DFT results

formula  symmetry  system  theory  result  expt.
monoclinic K2Y2S3O  Pm, #6  -  r²SCAN  lattice parameter along the a axis 6.746 Å; b-axis length 3.885 Å; length of lattice vector c 7.671 Å; D_calc 3.189 g/cc; average distance from each atom to its closest neighbor 2.649 Å; β angle of the conventional unit cell 107.5 deg  -
HfSSe  P3m1  -  PBE+D3(BJ)  lattice parameter along the a axis 3.660 Å; length of lattice vector c 5.912 Å; D_calc 7.009 g/cc; average distance from each atom to its closest neighbor 2.583 Å; smallest first-neighbour distance of selenium 2.671 Å; first-shell Se bond distance (max.) 2.671 Å  -
rhombohedral CuIn  R-3m, #166  -  PBE  lattice parameter along the a axis 3.192 Å; length of lattice vector c 12.64 Å; D_calc 7.965 g/cc; average distance from each atom to its closest neighbor 2.799 Å; smallest first-neighbour distance of indium 2.799 Å; first-shell In bond distance (max.) 2.799 Å  -
tetragonal W7Mo  P-4m2, #115  +1.6% uniaxial strain along [001]  PBE  lattice parameter along the a axis 5.069 Å; length of lattice vector c 5.146 Å; D_calc 17.37 g/cc; average distance from each atom to its closest neighbor 2.619 Å; smallest first-neighbour distance of tungsten 2.534 Å; first-shell W bond distance (max.) 3.143 Å  -
Ti5Al2C3 MAX phase  -  -  LDA  lattice parameter along the a axis 3.023 Å; length of lattice vector c 47.73 Å; D_calc 4.343 g/cc; average distance from each atom to its closest neighbor 2.224 Å; smallest first-neighbour distance of carbon 2.042 Å; first-shell C bond distance (max.) 2.159 Å  a = 3.064, c = 48.23 Å (powder, X-ray diffraction)
triclinic EuCa2Ge3O9  P-1, #2  -  PBE+U  lattice parameter along the a axis 7.444 Å; b-axis length 7.708 Å; length of lattice vector c 8.331 Å  -
orthorhombic Cs6Cl5Br  Cmmm, #65  -  PBEsol  lattice parameter along the a axis 8.196 Å; b-axis length 24.59 Å; length of lattice vector c 4.097 Å; D_calc 4.242 g/cc; average distance from each atom to its closest neighbor 3.532 Å  -
GeSi4C  Imm2  -1% uniaxial strain along [001]  LDA  lattice parameter along the a axis 3.575 Å; b-axis length 3.641 Å; length of lattice vector c 15.32 Å; D_calc 3.281 g/cc; average distance from each atom to its closest neighbor 2.164 Å; smallest first-neighbour distance of germanium 2.113 Å  -
trigonal HfTiNbN3  P3m1, #156  -  LDA  lattice parameter along the a axis 3.071 Å; length of lattice vector c 7.504 Å; D_calc 9.787 g/cc; average distance from each atom to its closest neighbor 2.151 Å  -
RuFe2Ni  P4/mmm  +1% uniaxial strain along [001]  PBEsol  lattice parameter along the a axis 2.970 Å; length of lattice vector c 5.249 Å; D_calc 9.737 g/cc; average distance from each atom to its closest neighbor 2.453 Å; smallest first-neighbour distance of ruthenium 2.527 Å; first-shell Ru bond distance (max.) 2.624 Å  -
cubic Co3NiFe4  Im-3m, #229  -  PBE  lattice parameter along the a axis 5.691 Å; D_calc 8.268 g/cc; average distance from each atom to its closest neighbor 2.464 Å  -
orthorhombic PtNiS2  Pmmm, #47  -1.5% biaxial strain in the (001) plane  PBEsol  lattice parameter along the a axis 3.202 Å; b-axis length 3.437 Å; length of lattice vector c 5.977 Å; D_calc 8.027 g/cc; average distance from each atom to its closest neighbor 2.194 Å; smallest first-neighbour distance of nickel 2.155 Å  -